Simulation summary

Calculations on the Sb(Ti) defect in rutile TiO2 (site fraction 1/8) with DFT (PBEsol) (remark: doubtful: the moment doesn't fit the electron count, so bands are partly filled on this k-mesh) yield a total magnetic moment per cell of 0.738 μB and a maximum spin magnetic moment on a single atom of 0.154 μB. Calculations on the Hf(Y) defect in Sc2YN3 [P-3m1, #164] (site fraction 1/6) with DFT (PBEsol) yield a cell length a of 3.243 angstrom, a c-axis lattice parameter of 15.84 angstrom, a mean distance between the dopant and its 6 nearest neighbours of 2.233 angstrom and an atomic volume change ΔΩ/Ω_0 of -1.449 %. Calculations on a 2D form of In4Se3S [Pm, #6] (1 monolayer) with r2SCAN+D3(BJ) (remark: doubtful) yield an ionization energy of 6.29 eV. Calculations on the B(N) defect (site 1 of 3) in ZrHf5N6 [P-6m2, #187] (B doping level: 5.56%) with r2SCAN meta-GGA yield a DOS within ~0.4 eV of E_F of 0.234 states/eV per atom. With MACE-MPA-0 (machine-learned potential), we obtain for LiCuAl10O16 [P2/m] a G_VRH of 103.0 GPa, a Young's modulus E in the Hill approximation of 264.7 GPa, an ω_max(Γ) of the simulation cell of 779.7 cm^-1 and an excess enthalpy over a mechanical mixture of Pmna LiAl5O8 and Pmna CuAl5O8 of -0.896 meV/atom. Calculations on a 2D form of WMoTe4 with DFT (PBEsol) yield a theoretical band gap of 1.18 eV. With PET-OMAD-S (machine-learned potential), we obtain for the Al3In2As5(11-20) surface [R3m, #160] (d_slab = 8.3 Å) a surface energy σ of 0.63 J/m2. Calculations on a 2D form of GeSi3H (outermost H replaced by Br) with HSE06@PBE yield an ionization energy of 5.58 eV. Calculations on diamond cubic Si [Fd-3m] with r2SCAN meta-GGA yield a theoretical largest gap near E_F of 0.792 eV and a theoretical E_gap (HOMO-LUMO) of 0.792 eV. As measured, it has a band gap of 1.1 eV (crystalline). Calculations on the AlScLa2O6(11-20) surface [R-3, #148] (d_slab = 5.6 Å) with DFT (PBE) yield an avg. NN distance r_NN of 1.993 angstrom, a slab thickness between the outermost nuclei of 4.817 angstrom and a shortest interatomic distance d_min of 1.844 angstrom. Calculations on a neutral Al vacancy in RbKAl2F8 [Cmmm] (24-atom cell) with DFT (PBEsol) yield a mean radial displacement of the defect's first coordination shell (positive outward) of 0.016 angstrom and a maximum displacement of a host atom from its unrelaxed position of 1.253 angstrom. With DFT (PBE), we obtain for the neutral V(Ce) defect in fluorite CeO2 (24-atom host supercell, Ce-rich regime) a ΔE_f of 16.55 eV. Calculations on the (001) surface of GaAl2As3 [Immm] (22.4 Å film) with r2SCAN meta-GGA yield a DOS within ~0.2 eV of E_F of 0.408 states/eV per atom. Calculations on c-BP with SevenNet-0 (machine-learned potential) yield a polycrystalline P-wave velocity of 9.644 km/s, a transverse elastic wave velocity in the polycrystal of 4.822 km/s and a Debye temperature from elastic wave velocities of 710.7 K. Experimentally, it has a Debye temperature of 985 K. Calculations on the (11-20) surface of GeSiCSn [R3m] (3.7 Å film) with DFT (PBEsol) yield an electron affinity (EA) of 4.13 eV. With WC, we obtain for fcc Ag a V/N of 17.0 Å³/atom. Measurements on it find a volume of 17.06 Å³/atom (diffraction).